| formula | space group | case | method | remark | result | measured |
|---|---|---|---|---|---|---|
| Sc₂S₃(101̄0) surface | R3̄c | thickness t = 5.5 Å | EV93 | - | ionization potential 6.49 eV | - |
| LiO | Pnma | (001) surface, 12.3 Å film | HSE06 | - | mean distance to the nearest neighbour 1.711 Å; distance between the film's outermost nuclei 10.56 Å; shortest distance between two atoms 1.464 Å | - |
| Ti₃CrRu₄ | P4/mmm | - | PET-OMat-S (machine-learned potential) | - | elastic constant C44 94.61 GPa; Poisson's ratio (Hill average) 0.282; longitudinal speed of sound in a polycrystal 6.265 km/s; transverse speed of sound in a polycrystal 3.452 km/s; elastic Debye temperature 471.8 K | - |
| Ru₅Ni₆Co | Immm | - | vdW-DF2 | - | net magnetic moment 0.12 μB per atom | - |
| Ir₇Al | Fm3̄m | point defect Sn_Al, 1 out of 4 | PBEsol+SOC | - | density of states within about 0.4 eV of the Fermi level 0.837 states/eV per atom | - |
| 2H-WS₂ | - | 2D sheet, 2-layer | rev-vdW-DF2 | - | hole mass (harmonic mean over directions) 1.015 m_e | - |
| SrPb₃Cu₂O₆ | C2 | - | r²SCAN | - | net magnetic moment 0.00 μB per atom | - |
| PdSn | P6₃/mmc | - | r²SCAN | - | lattice constant a 4.093 Å; lattice constant c 5.546 Å; density 9.294 g/cm³; mean distance to the nearest neighbour 2.740 Å; shortest distance between two atoms 2.740 Å | - |
| Sb₄Te₄Se₃S | P1 | - | PET-OMAD-S+D3(BJ) (machine-learned potential) | - | formation energy -0.15 eV per atom | - |
| Ge₄SSe₃ | Pm | neutral point defect v_S (site 1 of 2), 32-atom supercell | r²SCAN+rVV10 | - | computed widest gap near the Fermi level 0.633 eV; computed gap between filled and empty levels 0.633 eV | GeS0.25Se0.75 (alloy, Pnma): band gap 1.27 eV (nanostructure, diffuse reflectance) |
| SnSi₅N₈ | F4̄3m | - | r²SCAN | - | hole mass (harmonic mean over directions) 0.868 m_e; energy of mixing from Si3N4 and Sn3N4 in the Fd-3m structure 90.86 meV/atom | - |
| Ir2PtAl3 | P4/mmm | - | PBEsol | - | bulk modulus 228 GPa | - |
| CuS₂C₂O₆F₆ | P1̄ | 2D sheet, 2-layer | r²SCAN+D3(BJ) | - | mean distance to the nearest neighbour 1.424 Å; height between the outermost atoms 18.30 Å; mean spacing of the layers 10.38 Å | - |
| YPdAu₄ | R3m | - | PBEsol | - | density of states within about 0.4 eV of the Fermi level 0.423 states/eV per atom | - |
| Co₂C | Pnnm | - | LDA | - | density of states within about 0.4 eV of the Fermi level 1.028 states/eV per atom | - |
| BeHg₆Te₇ | R3 | point defect Cd_Hg (site 1 of 2), 1 out of 12 | SOGGA11 | doubtful: it includes the strain energy of another functional's geometry | substitution energy -0.47 eV | - |